Relaxed structures from a DFT study of Cu on Mo's site in MoSe2 (P63/mmc)

They can include metastable forms and reference structures, such as a clean host or a free molecule. Learned potentials proposed many of the starting structures, and made any amorphous part.

A periodic cell (CuMo17Se36, charge -1, atomic moments summing to 1.7 μB), relaxed in r2SCAN+rVV10 with forces of up to 0.16 eV/Å left:
54
Lattice="9.916 0 0 4.958 8.5875 0 0 0 13.0926" pbc="T T T"
Se 9.878 4.001 1.539
Se 11.523 6.716 1.535
Se 4.901 0.949 1.597
Se 8.189 0.907 1.599
Se 6.569 3.835 1.609
Se 4.974 6.677 1.641
Se 8.24 6.764 1.593
Se 3.241 3.772 1.68
Se 1.557 0.99 1.812
Cu 9.509 2.194 3.087
Mo 6.535 1.899 3.25
Mo 8.22 4.878 3.225
Mo 4.922 4.766 3.287
Mo 11.569 4.917 3.276
Mo 13.168 7.544 3.262
Mo 6.632 7.562 3.344
Mo 9.92 7.648 3.284
Mo 3.35 1.846 3.351
Se 8.38 0.985 4.799
Se 9.918 3.819 4.789
Se 3.245 3.815 4.937
Se 6.617 3.822 4.895
Se 5.011 0.935 4.993
Se 4.933 6.668 4.951
Se 8.306 6.658 4.981
Se 11.551 6.743 5.001
Se 1.758 0.839 5.051
Se 3.297 1.898 8.157
Se 6.608 1.9 8.165
Se 9.911 1.9 8.165
Se 4.953 4.76 8.163
Se 8.257 4.759 8.167
Se 11.559 4.761 8.162
Se 6.603 7.622 8.16
Se 9.909 7.628 8.166
Se 13.219 7.628 8.167
Mo 1.653 0.947 9.819
Mo 4.956 0.953 9.822
Mo 8.265 0.952 9.826
Mo 3.303 3.81 9.821
Mo 6.608 3.811 9.825
Mo 9.915 3.812 9.828
Mo 4.959 6.671 9.825
Mo 8.26 6.676 9.823
Mo 11.568 6.675 9.822
Se 3.296 1.897 11.483
Se 6.605 1.898 11.486
Se 9.916 1.897 11.486
Se 4.95 4.758 11.485
Se 8.253 4.763 11.484
Se 11.566 4.763 11.48
Se 6.604 7.628 11.484
Se 9.911 7.626 11.479
Se 13.218 7.625 11.482

A periodic cell (CuMo17Se36, charge -1, atomic moments summing to 1.7 μB), relaxed in r2SCAN+rVV10 with forces of up to 0.15 eV/Å left:
54
Lattice="9.916 0 0 4.958 8.5875 0 0 0 13.0926" pbc="T T T"
Se 1.772 0.855 1.493
Se 8.162 0.954 1.55
Se 4.951 0.959 1.59
Se 3.226 3.842 1.642
Se 6.57 3.872 1.625
Se 8.291 6.632 1.593
Se 4.924 6.712 1.605
Se 11.513 6.665 1.601
Se 9.857 3.704 1.799
Cu 9.992 1.465 3.081
Mo 3.317 1.903 3.248
Mo 6.669 7.611 3.221
Mo 13.142 7.643 3.24
Mo 6.519 1.983 3.258
Mo 4.906 4.809 3.272
Mo 8.191 4.824 3.335
Mo 11.499 4.834 3.331
Mo 9.899 7.638 3.275
Se 8.311 1.071 4.805
Se 1.655 0.955 4.864
Se 4.938 0.969 4.926
Se 3.256 3.818 4.922
Se 4.934 6.752 4.886
Se 6.537 3.855 4.953
Se 8.236 6.734 4.961
Se 11.55 6.746 4.958
Se 9.851 3.969 5.054
Se 3.311 1.908 8.15
Se 6.619 1.908 8.147
Se 9.924 1.907 8.15
Se 4.96 4.775 8.149
Se 8.267 4.771 8.147
Se 11.574 4.771 8.145
Se 13.228 7.639 8.147
Se 6.615 7.636 8.152
Se 9.923 7.636 8.151
Mo 1.664 0.957 9.812
Mo 4.969 0.96 9.808
Mo 8.273 0.959 9.81
Mo 3.312 3.821 9.808
Mo 6.619 3.821 9.808
Mo 9.925 3.822 9.804
Mo 4.965 6.685 9.809
Mo 8.271 6.679 9.808
Mo 11.58 6.681 9.807
Se 3.314 1.911 11.468
Se 6.618 1.911 11.467
Se 9.923 1.911 11.469
Se 4.961 4.772 11.466
Se 8.272 4.766 11.468
Se 11.571 4.769 11.468
Se 6.618 7.629 11.468
Se 9.924 7.631 11.464
Se 13.225 7.635 11.469

A periodic cell (CuMo17Se36, charge -2, atomic moments summing to 2.5 μB), relaxed in r2SCAN+rVV10 with forces of up to 0.21 eV/Å left:
54
Lattice="9.916 0 0 4.958 8.5875 0 0 0 13.0926" pbc="T T T"
Se 9.952 3.997 1.522
Se 11.589 6.738 1.52
Se 8.286 0.907 1.559
Se 4.975 0.96 1.563
Se 3.305 3.787 1.631
Se 6.654 3.826 1.596
Se 5.019 6.668 1.607
Se 8.281 6.764 1.572
Se 1.601 0.995 1.741
Cu 9.485 2.236 3.12
Mo 6.606 1.878 3.223
Mo 8.304 4.883 3.217
Mo 11.605 4.91 3.23
Mo 13.231 7.541 3.234
Mo 9.962 7.662 3.249
Mo 3.387 1.85 3.285
Mo 4.986 4.762 3.252
Mo 6.657 7.574 3.304
Se 8.378 0.94 4.817
Se 9.966 3.885 4.846
Se 5.034 0.952 4.943
Se 3.293 3.811 4.878
Se 6.679 3.814 4.864
Se 4.985 6.649 4.922
Se 8.335 6.691 4.938
Se 1.755 0.887 4.985
Se 11.599 6.728 4.954
Se 3.304 1.908 8.126
Se 6.615 1.905 8.131
Se 9.917 1.911 8.133
Se 4.959 4.768 8.133
Se 8.264 4.769 8.131
Se 11.566 4.77 8.13
Se 6.609 7.635 8.125
Se 9.916 7.637 8.135
Se 13.224 7.637 8.131
Mo 1.661 0.956 9.789
Mo 4.962 0.963 9.794
Mo 8.269 0.96 9.796
Mo 3.308 3.818 9.794
Mo 6.617 3.817 9.794
Mo 9.92 3.826 9.797
Mo 4.965 6.683 9.794
Mo 8.264 6.684 9.792
Mo 11.576 6.682 9.793
Se 3.301 1.905 11.46
Se 6.614 1.905 11.46
Se 9.921 1.908 11.455
Se 4.959 4.767 11.455
Se 8.261 4.773 11.457
Se 11.571 4.772 11.456
Se 6.611 7.638 11.457
Se 9.916 7.632 11.452
Se 13.224 7.635 11.455

A periodic cell (CuMo17Se36, charge -3, atomic moments summing to 1.6 μB), relaxed in r2SCAN+rVV10 with forces of up to 0.13 eV/Å left:
54
Lattice="9.916 0 0 4.958 8.5875 0 0 0 13.0926" pbc="T T T"
Se 5.039 0.948 1.547
Se 1.733 0.939 1.586
Se 3.363 3.809 1.619
Se 6.719 3.817 1.629
Se 10.007 3.875 1.631
Se 5.038 6.661 1.603
Se 8.351 6.712 1.573
Se 11.635 6.717 1.556
Se 8.365 0.937 1.656
Mo 3.44 1.863 3.239
Mo 6.703 7.595 3.239
Mo 6.604 1.867 3.268
Cu 9.481 2.23 3.317
Mo 5.038 4.757 3.257
Mo 8.356 4.885 3.27
Mo 11.67 4.879 3.262
Mo 13.267 7.544 3.266
Mo 9.99 7.661 3.256
Se 1.665 0.982 4.819
Se 8.308 0.916 4.927
Se 3.362 3.8 4.887
Se 6.71 3.82 4.897
Se 9.997 3.927 4.944
Se 5.05 6.666 4.91
Se 8.334 6.74 4.936
Se 5.011 0.95 4.962
Se 11.628 6.713 4.969
Se 3.302 1.905 8.137
Se 6.613 1.906 8.141
Se 9.919 1.911 8.145
Se 4.96 4.77 8.143
Se 8.265 4.773 8.144
Se 11.57 4.77 8.143
Se 6.609 7.637 8.139
Se 9.916 7.637 8.149
Se 13.226 7.638 8.14
Mo 1.661 0.954 9.807
Mo 4.958 0.963 9.808
Mo 8.267 0.957 9.806
Mo 3.309 3.814 9.807
Mo 6.616 3.817 9.806
Mo 9.921 3.825 9.808
Mo 4.963 6.683 9.807
Mo 8.261 6.684 9.808
Mo 11.577 6.682 9.805
Se 3.301 1.905 11.48
Se 6.615 1.906 11.474
Se 9.919 1.909 11.47
Se 4.962 4.768 11.471
Se 8.263 4.771 11.47
Se 11.572 4.771 11.47
Se 6.611 7.637 11.477
Se 9.919 7.634 11.466
Se 13.224 7.637 11.47

A periodic cell (CuMo17Se36, charge -4, atomic moments summing to 0.9 μB), relaxed in r2SCAN+rVV10 with forces of up to 0.12 eV/Å left:
54
Lattice="9.916 0 0 4.958 8.5875 0 0 0 13.0926" pbc="T T T"
Se 1.797 0.864 1.585
Se 5.058 0.901 1.598
Se 3.328 3.772 1.631
Se 6.63 3.782 1.618
Se 9.942 3.871 1.563
Se 8.332 6.659 1.59
Se 11.625 6.697 1.565
Se 5.004 6.697 1.679
Se 8.418 1.004 1.811
Mo 8.267 4.789 3.247
Mo 11.595 4.838 3.241
Cu 10.245 1.722 3.288
Mo 3.424 1.819 3.263
Mo 6.576 1.897 3.316
Mo 4.988 4.746 3.279
Mo 13.18 7.547 3.326
Mo 6.754 7.551 3.309
Mo 9.984 7.578 3.282
Se 9.942 3.704 4.815
Se 3.307 3.772 4.896
Se 6.649 3.818 4.934
Se 5.013 6.665 4.935
Se 1.805 0.831 4.991
Se 5.007 0.895 4.982
Se 8.237 0.889 5.011
Se 8.361 6.601 4.962
Se 11.583 6.624 5.002
Se 3.3 1.909 8.128
Se 6.613 1.901 8.124
Se 9.913 1.915 8.141
Se 4.951 4.775 8.139
Se 8.262 4.769 8.129
Se 11.558 4.77 8.128
Se 6.607 7.632 8.127
Se 9.909 7.638 8.136
Se 13.212 7.648 8.112
Mo 1.664 0.95 9.797
Mo 4.957 0.967 9.8
Mo 8.259 0.951 9.797
Mo 3.296 3.817 9.8
Mo 6.615 3.814 9.799
Mo 9.912 3.838 9.806
Mo 4.949 6.695 9.8
Mo 8.256 6.677 9.801
Mo 11.577 6.683 9.797
Se 3.298 1.905 11.474
Se 6.614 1.903 11.473
Se 9.914 1.911 11.46
Se 4.952 4.773 11.461
Se 8.255 4.769 11.474
Se 11.562 4.774 11.475
Se 6.605 7.635 11.468
Se 9.915 7.632 11.461
Se 13.213 7.643 11.472

A periodic cell (CuMo17Se36, charge -4, atomic moments summing to 0.8 μB), relaxed in r2SCAN+rVV10 with forces of up to 0.12 eV/Å left:
54
Lattice="9.916 0 0 4.958 8.5875 0 0 0 13.0926" pbc="T T T"
Se 5.005 0.902 1.54
Se 6.639 3.804 1.635
Se 9.93 3.845 1.629
Se 8.313 6.679 1.602
Se 11.586 6.693 1.577
Se 1.734 0.92 1.668
Se 8.267 0.958 1.682
Se 3.293 3.773 1.658
Se 4.991 6.657 1.652
Cu 9.957 1.208 3.323
Mo 3.462 1.819 3.291
Mo 6.507 1.878 3.288
Mo 4.972 4.741 3.284
Mo 8.29 4.821 3.268
Mo 11.566 4.851 3.273
Mo 6.708 7.548 3.299
Mo 13.183 7.537 3.3
Mo 9.954 7.631 3.285
Se 1.762 0.894 4.942
Se 8.235 0.934 4.928
Se 3.286 3.778 4.904
Se 6.651 3.813 4.917
Se 9.933 3.763 4.855
Se 4.99 6.639 4.942
Se 5.004 0.898 5.038
Se 8.325 6.652 4.964
Se 11.572 6.668 4.997
Se 3.304 1.906 8.165
Se 6.615 1.9 8.165
Se 9.919 1.914 8.172
Se 4.956 4.771 8.165
Se 8.265 4.767 8.159
Se 11.563 4.766 8.157
Se 6.608 7.624 8.162
Se 9.917 7.633 8.17
Se 13.217 7.636 8.157
Mo 1.663 0.944 9.83
Mo 4.96 0.962 9.834
Mo 8.266 0.951 9.831
Mo 3.304 3.817 9.833
Mo 6.616 3.815 9.832
Mo 9.916 3.835 9.837
Mo 4.955 6.685 9.833
Mo 8.261 6.674 9.833
Mo 11.577 6.672 9.832
Se 3.3 1.903 11.505
Se 6.616 1.902 11.505
Se 9.92 1.91 11.494
Se 4.958 4.769 11.501
Se 8.257 4.768 11.507
Se 11.566 4.767 11.509
Se 6.609 7.63 11.503
Se 9.919 7.63 11.496
Se 13.217 7.637 11.503

A periodic cell (CuMo17Se36, charge -3, atomic moments summing to 1.7 μB), relaxed in r2SCAN+rVV10 with forces of up to 0.13 eV/Å left:
54
Lattice="9.916 0 0 4.958 8.5875 0 0 0 13.0926" pbc="T T T"
Se 1.757 0.91 1.581
Se 4.981 0.942 1.556
Se 8.217 0.973 1.619
Se 6.594 3.861 1.616
Se 4.963 6.711 1.632
Se 8.311 6.662 1.595
Se 11.547 6.699 1.557
Se 3.26 3.823 1.651
Se 9.908 3.772 1.719
Cu 9.955 1.347 3.214
Mo 3.412 1.88 3.269
Mo 6.511 1.955 3.266
Mo 4.937 4.796 3.273
Mo 8.227 4.819 3.291
Mo 11.538 4.889 3.289
Mo 6.705 7.597 3.258
Mo 9.941 7.639 3.273
Mo 13.136 7.595 3.264
Se 1.714 0.946 4.898
Se 8.264 1.009 4.866
Se 3.268 3.819 4.903
Se 9.901 3.849 4.933
Se 6.585 3.854 4.932
Se 4.965 6.722 4.902
Se 4.988 0.945 4.981
Se 8.294 6.691 4.953
Se 11.559 6.723 4.993
Se 8.265 4.779 8.143
Se 11.562 4.778 8.142
Se 13.219 7.649 8.147
Se 3.303 1.918 8.151
Se 6.612 1.916 8.152
Se 9.916 1.923 8.154
Se 4.955 4.785 8.152
Se 6.608 7.643 8.152
Se 9.915 7.646 8.155
Mo 1.66 0.964 9.816
Mo 4.962 0.972 9.819
Mo 8.266 0.966 9.817
Mo 3.303 3.831 9.816
Mo 6.615 3.83 9.815
Mo 9.917 3.839 9.816
Mo 4.958 6.698 9.817
Mo 8.263 6.687 9.816
Mo 11.575 6.688 9.814
Se 3.301 1.917 11.484
Se 6.615 1.917 11.485
Se 9.917 1.921 11.478
Se 4.956 4.782 11.479
Se 8.262 4.777 11.485
Se 11.564 4.78 11.485
Se 6.611 7.644 11.483
Se 9.917 7.64 11.476
Se 13.217 7.647 11.483

A periodic cell (CuMo17Se36, charge -1, atomic moments summing to 1.7 μB), relaxed in r2SCAN+rVV10 with forces of up to 0.15 eV/Å left:
54
Lattice="9.916 0 0 4.958 8.5875 0 0 0 13.0926" pbc="T T T"
Se 1.824 0.867 1.518
Se 4.975 0.926 1.523
Se 8.151 0.917 1.582
Se 8.326 6.641 1.6
Se 11.519 6.638 1.597
Se 4.963 6.666 1.601
Se 3.255 3.831 1.666
Se 6.639 3.853 1.655
Se 9.903 3.703 1.839
Cu 9.935 1.4 3.039
Mo 6.687 7.582 3.225
Mo 13.167 7.594 3.228
Mo 3.431 1.883 3.256
Mo 6.489 1.928 3.273
Mo 4.95 4.774 3.286
Mo 9.928 7.656 3.283
Mo 11.554 4.849 3.357
Mo 8.237 4.853 3.361
Se 1.614 1.015 4.749
Se 8.318 1.065 4.78
Se 3.29 3.804 4.939
Se 4.963 6.724 4.887
Se 4.97 0.932 5.004
Se 6.6 3.833 4.959
Se 8.267 6.764 4.979
Se 11.583 6.763 4.982
Se 9.888 3.996 5.074
Se 3.303 1.917 8.161
Se 6.612 1.917 8.16
Se 9.915 1.917 8.159
Se 4.955 4.784 8.157
Se 8.261 4.78 8.153
Se 11.566 4.779 8.151
Se 6.606 7.644 8.16
Se 9.916 7.643 8.159
Se 13.222 7.645 8.16
Mo 1.656 0.967 9.821
Mo 4.962 0.968 9.818
Mo 8.269 0.968 9.821
Mo 3.308 3.832 9.816
Mo 6.614 3.833 9.818
Mo 9.92 3.832 9.813
Mo 4.961 6.693 9.82
Mo 8.265 6.69 9.816
Mo 11.574 6.689 9.815
Se 3.305 1.919 11.477
Se 6.611 1.919 11.476
Se 9.916 1.92 11.479
Se 4.955 4.779 11.478
Se 8.264 4.777 11.476
Se 11.565 4.777 11.476
Se 6.611 7.64 11.478
Se 9.917 7.638 11.473
Se 13.218 7.641 11.479

A periodic cell (CuMo17Se36, charge -2, atomic moments summing to 2.5 μB), relaxed in r2SCAN+rVV10 with forces of up to 0.17 eV/Å left:
54
Lattice="9.916 0 0 4.958 8.5875 0 0 0 13.0926" pbc="T T T"
Se 4.983 0.935 1.547
Se 1.767 0.9 1.578
Se 8.223 0.988 1.62
Se 6.602 3.85 1.624
Se 4.959 6.698 1.627
Se 8.305 6.67 1.589
Se 11.557 6.702 1.584
Se 3.25 3.812 1.651
Se 9.898 3.81 1.692
Cu 9.971 1.393 3.213
Mo 3.414 1.857 3.266
Mo 6.507 1.935 3.267
Mo 4.938 4.78 3.273
Mo 8.217 4.834 3.296
Mo 11.527 4.864 3.288
Mo 6.693 7.59 3.258
Mo 9.93 7.65 3.274
Mo 13.172 7.62 3.264
Se 1.725 0.935 4.905
Se 8.266 1.018 4.871
Se 3.258 3.805 4.9
Se 6.589 3.843 4.934
Se 4.962 6.71 4.904
Se 4.983 0.939 4.991
Se 9.892 3.888 4.951
Se 8.288 6.704 4.962
Se 11.568 6.722 4.964
Se 8.264 4.779 8.147
Se 11.563 4.779 8.146
Se 3.304 1.916 8.154
Se 6.612 1.917 8.154
Se 9.916 1.92 8.156
Se 4.953 4.783 8.155
Se 6.607 7.643 8.154
Se 9.915 7.644 8.157
Se 13.219 7.647 8.151
Mo 1.659 0.965 9.816
Mo 4.961 0.97 9.818
Mo 8.267 0.967 9.816
Mo 3.304 3.829 9.815
Mo 6.615 3.831 9.815
Mo 9.918 3.836 9.815
Mo 4.959 6.696 9.816
Mo 8.263 6.688 9.815
Mo 11.575 6.689 9.814
Se 3.302 1.916 11.481
Se 6.613 1.917 11.48
Se 9.916 1.92 11.476
Se 4.954 4.78 11.476
Se 8.263 4.777 11.48
Se 11.565 4.778 11.482
Se 6.61 7.642 11.479
Se 9.916 7.639 11.473
Se 13.218 7.645 11.479

A periodic cell (CuMo37Se76, charge -3, atomic moments summing to 1.6 μB), relaxed in r2SCAN+rVV10 with forces of up to 0.11 eV/Å left:
114
Lattice="-11.5687 -8.5875 0 -13.2214 5.725 0 -6.6107 0 -13.0926" pbc="T T T"
Se -16.405 -7.706 -11.568
Se -8.39 0.899 -11.56
Se -24.767 -4.777 -11.467
Se -26.398 -1.931 -11.507
Se -23.125 -1.901 -11.464
Se -19.83 -1.891 -11.452
Se -16.56 -1.886 -11.461
Se -13.266 -1.918 -11.465
Se -9.988 -1.941 -11.51
Se -24.832 0.944 -11.468
Se -11.615 0.938 -11.5
Se -21.509 0.97 -11.48
Se -18.19 0.97 -11.47
Se -14.885 0.954 -11.475
Se -19.848 3.821 -11.495
Se -16.481 3.784 -11.512
Se -14.95 -4.76 -11.43
Se -21.454 -4.746 -11.442
Se -18.193 -4.91 -11.219
Cu -18.177 -7.256 -10.027
Mo -8.35 -1.011 -9.866
Mo -18.118 4.704 -9.866
Mo -14.774 -6.709 -9.835
Mo -26.432 -3.826 -9.822
Mo -23.129 -3.806 -9.803
Mo -13.255 -3.821 -9.804
Mo -24.791 -0.969 -9.81
Mo -11.601 -0.962 -9.82
Mo -21.489 -0.914 -9.807
Mo -18.189 -0.914 -9.79
Mo -14.901 -0.93 -9.803
Mo -23.179 1.912 -9.819
Mo -19.853 1.928 -9.829
Mo -16.52 1.922 -9.815
Mo -13.233 1.893 -9.812
Mo -10.025 1.918 -9.83
Mo -19.857 -3.735 -9.741
Mo -16.563 -3.714 -9.743
Se -16.553 -7.607 -8.268
Se -8.238 1.002 -8.279
Se -14.916 -4.797 -8.162
Se -11.596 -4.776 -8.153
Se -13.25 -1.913 -8.153
Se -9.948 -1.906 -8.155
Se -21.505 0.993 -8.158
Se -18.2 1.004 -8.154
Se -16.52 3.825 -8.152
Se -13.217 3.811 -8.158
Se -19.848 3.858 -8.211
Se -21.492 -4.782 -8.144
Se -26.425 -1.933 -8.137
Se -23.132 -1.896 -8.148
Se -19.854 -1.833 -8.113
Se -16.539 -1.83 -8.102
Se -11.594 0.936 -8.142
Se -14.884 0.97 -8.145
Se -18.197 -4.616 -8.019
Se -18.176 -6.675 -4.938
Se -14.872 -6.676 -4.933
Se -11.567 -6.677 -4.926
Se -23.136 -3.811 -4.93
Se -19.831 -3.813 -4.939
Se -16.523 -3.814 -4.938
Se -13.219 -3.815 -4.929
Se -9.917 -3.815 -4.928
Se -21.487 -0.951 -4.927
Se -18.179 -0.952 -4.932
Se -14.868 -0.954 -4.928
Se -11.567 -0.955 -4.93
Se -8.263 -0.949 -4.938
Se -4.956 -0.947 -4.938
Se -19.833 1.911 -4.933
Se -16.526 1.911 -4.931
Se -13.219 1.911 -4.931
Se -9.911 1.91 -4.937
Se -14.871 4.775 -4.93
Mo -13.221 -7.63 -3.266
Mo -21.483 -4.768 -3.269
Mo -18.177 -4.764 -3.277
Mo -14.871 -4.766 -3.266
Mo -11.568 -4.769 -3.265
Mo -8.263 -4.767 -3.268
Mo -23.136 -1.906 -3.263
Mo -19.832 -1.907 -3.27
Mo -16.525 -1.908 -3.271
Mo -13.217 -1.909 -3.265
Mo -9.913 -1.906 -3.269
Mo -6.609 -1.904 -3.273
Mo -18.179 0.958 -3.27
Mo -14.871 0.956 -3.269
Mo -11.565 0.955 -3.271
Mo -8.26 0.957 -3.274
Mo -4.955 0.958 -3.272
Mo -16.527 3.821 -3.272
Mo -13.219 3.818 -3.27
Se -14.874 -6.675 -1.606
Se -11.568 -6.676 -1.599
Se -23.135 -3.817 -1.605
Se -19.828 -3.815 -1.61
Se -16.527 -3.814 -1.608
Se -13.216 -3.817 -1.598
Se -9.918 -3.814 -1.6
Se -6.61 -3.811 -1.608
Se -21.481 -0.95 -1.604
Se -18.177 -0.952 -1.61
Se -14.872 -0.953 -1.607
Se -11.565 -0.951 -1.606
Se -8.259 -0.95 -1.611
Se -4.958 -0.95 -1.611
Se -16.526 1.912 -1.611
Se -13.218 1.909 -1.608
Se -9.912 1.909 -1.612
Se -6.609 1.915 -1.613
Se -14.874 4.772 -1.607

A periodic cell (CuMo37Se76, charge -1, atomic moments summing to 1.6 μB), relaxed in r2SCAN+rVV10 with forces of up to 0.14 eV/Å left:
114
Lattice="-11.5687 -8.5875 0 -13.2214 5.725 0 -6.6107 0 -13.0926" pbc="T T T"
Se -16.422 -7.697 -11.55
Se -24.773 -4.768 -11.475
Se -26.407 -1.925 -11.498
Se -23.135 -1.902 -11.468
Se -19.839 -1.886 -11.453
Se -16.555 -1.882 -11.461
Se -13.262 -1.915 -11.475
Se -9.983 -1.937 -11.505
Se -24.827 0.949 -11.473
Se -11.62 0.942 -11.496
Se -8.385 0.903 -11.544
Se -21.512 0.966 -11.48
Se -18.196 0.969 -11.477
Se -14.887 0.96 -11.48
Se -19.85 3.821 -11.495
Se -16.492 3.788 -11.507
Se -21.46 -4.754 -11.437
Se -14.939 -4.761 -11.445
Se -18.202 -4.824 -11.311
Cu -18.186 -7.21 -9.975
Mo -8.347 -0.996 -9.857
Mo -18.13 4.728 -9.86
Mo -14.813 -6.702 -9.838
Mo -26.437 -3.825 -9.824
Mo -23.14 -3.806 -9.801
Mo -13.253 -3.817 -9.81
Mo -16.561 -3.73 -9.757
Mo -24.795 -0.958 -9.813
Mo -11.606 -0.961 -9.822
Mo -21.503 -0.921 -9.807
Mo -18.195 -0.915 -9.796
Mo -14.891 -0.929 -9.809
Mo -23.175 1.909 -9.82
Mo -19.854 1.925 -9.829
Mo -16.532 1.914 -9.819
Mo -13.239 1.91 -9.816
Mo -10.013 1.903 -9.822
Mo -19.848 -3.738 -9.745
Se -8.275 0.98 -8.252
Se -16.538 -7.62 -8.241
Se -14.913 -4.79 -8.162
Se -11.597 -4.771 -8.155
Se -26.435 -1.925 -8.15
Se -13.25 -1.911 -8.153
Se -9.953 -1.909 -8.158
Se -21.507 0.988 -8.157
Se -18.202 0.999 -8.153
Se -14.887 0.973 -8.15
Se -16.524 3.82 -8.158
Se -13.224 3.817 -8.153
Se -19.849 3.854 -8.203
Se -21.491 -4.777 -8.142
Se -23.143 -1.895 -8.146
Se -19.857 -1.829 -8.118
Se -16.535 -1.835 -8.12
Se -11.61 0.938 -8.146
Se -18.197 -4.603 -8.045
Se -18.177 -6.676 -4.936
Se -14.873 -6.678 -4.932
Se -11.568 -6.678 -4.927
Se -23.135 -3.815 -4.931
Se -19.832 -3.815 -4.935
Se -16.522 -3.815 -4.934
Se -13.22 -3.818 -4.929
Se -9.917 -3.817 -4.929
Se -21.486 -0.953 -4.928
Se -18.178 -0.955 -4.931
Se -14.871 -0.956 -4.929
Se -11.568 -0.956 -4.93
Se -8.263 -0.952 -4.936
Se -4.958 -0.951 -4.937
Se -19.833 1.909 -4.932
Se -16.526 1.908 -4.932
Se -13.22 1.908 -4.932
Se -9.913 1.907 -4.936
Se -14.873 4.772 -4.932
Mo -13.221 -7.633 -3.269
Mo -21.483 -4.771 -3.272
Mo -18.177 -4.767 -3.276
Mo -14.871 -4.769 -3.269
Mo -11.568 -4.77 -3.267
Mo -8.263 -4.769 -3.271
Mo -23.136 -1.908 -3.267
Mo -19.831 -1.907 -3.271
Mo -16.524 -1.908 -3.27
Mo -13.219 -1.91 -3.268
Mo -9.914 -1.908 -3.271
Mo -6.61 -1.906 -3.275
Mo -18.179 0.955 -3.272
Mo -14.872 0.955 -3.271
Mo -11.566 0.954 -3.273
Mo -8.26 0.954 -3.275
Mo -4.957 0.956 -3.274
Mo -16.527 3.818 -3.275
Mo -13.22 3.817 -3.274
Se -14.875 -6.678 -1.611
Se -11.569 -6.679 -1.606
Se -23.136 -3.82 -1.611
Se -19.83 -3.817 -1.614
Se -16.525 -3.817 -1.61
Se -13.218 -3.818 -1.604
Se -9.917 -3.816 -1.606
Se -6.611 -3.814 -1.613
Se -21.483 -0.953 -1.609
Se -18.178 -0.953 -1.612
Se -14.872 -0.954 -1.61
Se -11.566 -0.954 -1.611
Se -8.261 -0.953 -1.614
Se -4.958 -0.953 -1.615
Se -16.526 1.909 -1.614
Se -13.219 1.909 -1.613
Se -9.913 1.907 -1.615
Se -6.61 1.911 -1.616
Se -14.874 4.769 -1.612

A periodic cell (CuMo37Se76, charge +1, atomic moments summing to 1.7 μB), relaxed in r2SCAN+rVV10:
114
Lattice="-11.5687 -8.5875 0 -13.2214 5.725 0 -6.6107 0 -13.0926" pbc="T T T"
Se -16.403 -7.723 -11.556
Se -24.765 -4.785 -11.475
Se -9.965 -1.958 -11.516
Se -26.4 -1.934 -11.503
Se -23.125 -1.917 -11.471
Se -13.236 -1.931 -11.469
Se -24.801 0.94 -11.47
Se -21.486 0.938 -11.487
Se -18.174 0.928 -11.475
Se -14.872 0.93 -11.474
Se -11.602 0.928 -11.512
Se -8.363 0.89 -11.539
Se -19.83 3.792 -11.517
Se -16.466 3.756 -11.518
Se -21.454 -4.754 -11.443
Se -14.909 -4.769 -11.427
Se -19.815 -1.93 -11.445
Se -16.538 -1.939 -11.44
Se -18.179 -4.903 -11.292
Cu -18.165 -7.167 -10.038
Mo -8.324 -1.001 -9.878
Mo -18.105 4.712 -9.881
Mo -14.779 -6.703 -9.819
Mo -26.431 -3.836 -9.825
Mo -23.131 -3.819 -9.802
Mo -13.223 -3.83 -9.796
Mo -24.779 -0.969 -9.812
Mo -18.175 -0.955 -9.786
Mo -14.87 -0.96 -9.802
Mo -11.57 -0.967 -9.824
Mo -21.484 -0.946 -9.808
Mo -23.136 1.896 -9.821
Mo -19.832 1.903 -9.836
Mo -16.522 1.894 -9.818
Mo -13.217 1.89 -9.817
Mo -10 1.903 -9.836
Mo -19.843 -3.775 -9.723
Mo -16.529 -3.782 -9.716
Se -16.558 -7.604 -8.31
Se -8.195 1.012 -8.305
Se -9.916 -1.912 -8.161
Se -21.477 0.966 -8.156
Se -18.186 0.972 -8.151
Se -14.87 0.953 -8.15
Se -19.829 3.842 -8.218
Se -16.514 3.806 -8.16
Se -13.218 3.8 -8.155
Se -21.497 -4.788 -8.129
Se -14.864 -4.797 -8.122
Se -11.557 -4.783 -8.15
Se -26.409 -1.944 -8.138
Se -23.13 -1.909 -8.144
Se -19.846 -1.854 -8.11
Se -16.512 -1.861 -8.104
Se -13.215 -1.917 -8.146
Se -11.579 0.927 -8.142
Se -18.195 -4.614 -7.999
Se -18.178 -6.677 -4.929
Se -14.876 -6.681 -4.932
Se -11.568 -6.679 -4.93
Se -23.136 -3.816 -4.93
Se -19.832 -3.815 -4.93
Se -16.524 -3.815 -4.93
Se -13.221 -3.816 -4.93
Se -9.916 -3.815 -4.933
Se -21.485 -0.954 -4.929
Se -18.178 -0.954 -4.929
Se -14.872 -0.955 -4.928
Se -11.568 -0.955 -4.93
Se -8.264 -0.95 -4.935
Se -4.958 -0.949 -4.936
Se -19.832 1.911 -4.934
Se -16.526 1.908 -4.932
Se -13.22 1.908 -4.93
Se -9.911 1.906 -4.932
Se -14.873 4.77 -4.931
Mo -13.221 -7.634 -3.273
Mo -21.483 -4.772 -3.271
Mo -18.177 -4.768 -3.272
Mo -14.871 -4.77 -3.271
Mo -11.567 -4.77 -3.273
Mo -8.265 -4.767 -3.274
Mo -23.137 -1.908 -3.271
Mo -19.832 -1.908 -3.271
Mo -16.525 -1.908 -3.27
Mo -13.219 -1.909 -3.27
Mo -9.915 -1.908 -3.273
Mo -6.611 -1.907 -3.276
Mo -18.18 0.956 -3.273
Mo -14.874 0.954 -3.272
Mo -11.566 0.953 -3.272
Mo -8.261 0.954 -3.27
Mo -4.958 0.955 -3.271
Mo -16.528 3.818 -3.275
Mo -13.221 3.816 -3.272
Se -14.872 -6.679 -1.614
Se -11.569 -6.677 -1.612
Se -23.135 -3.818 -1.614
Se -19.83 -3.816 -1.613
Se -16.524 -3.816 -1.611
Se -13.217 -3.818 -1.61
Se -9.917 -3.816 -1.611
Se -6.612 -3.815 -1.615
Se -21.484 -0.95 -1.614
Se -18.178 -0.952 -1.613
Se -14.872 -0.954 -1.611
Se -11.566 -0.955 -1.612
Se -8.262 -0.955 -1.613
Se -4.96 -0.955 -1.616
Se -16.528 1.909 -1.616
Se -13.22 1.908 -1.614
Se -9.914 1.907 -1.614
Se -6.61 1.911 -1.612
Se -14.876 4.77 -1.615
